PBEsol predicts that K₂HSeI in P2₁/m has an average volume per atom of 32.0 Å³/atom.
HISS predicts that SrMgAu2Zn2 in P-3m1 has an average volume per atom of 21.5 Å³/atom.
LDA gives Al₂In₂N₂PAs in Pmm2 (+2% biaxial strain in the (100) plane) an average volume per atom of 17.7 Å³/atom.
SCAN predicts that greenockite (CdS) (-2% uniaxial strain along [0001]) has an average volume per atom of 24.9 Å³/atom. When unstrained CdS (P63mc) is measured, the volume is 25.12 Å³/atom (diffraction).
SCAN gives LaRhIn5 in P4/mmm an average volume per atom of 23.9 Å³/atom.
HSE06 gives TiNi₄Ga in C2/m an average volume per atom of 11.7 Å³/atom.
HSE06 predicts that Cu₂GeTe₃ in Imm2 (-2% biaxial strain in the (010) plane) has an average volume per atom of 26.4 Å³/atom.
HSE06 gives CoNiAgCu in Pmm2 an average volume per atom of 13.7 Å³/atom.
WC gives SrInAlGe₂ in P3m1 an average volume per atom of 24.6 Å³/atom.
BEEF-vdW gives Sr2Bi3 in C2/m an average volume per atom of 37.4 Å³/atom. In the lab, Sr2Bi3 (Pnna) shows a volume of 35.03 Å³/atom (diffraction).
r2SCAN predicts that In₃Ga₃Al₂N₈ in R3m has an average volume per atom of 12.7 Å³/atom.
r2SCAN predicts that KLi₂VSe₄ in I4̄2m has an average volume per atom of 25.9 Å³/atom.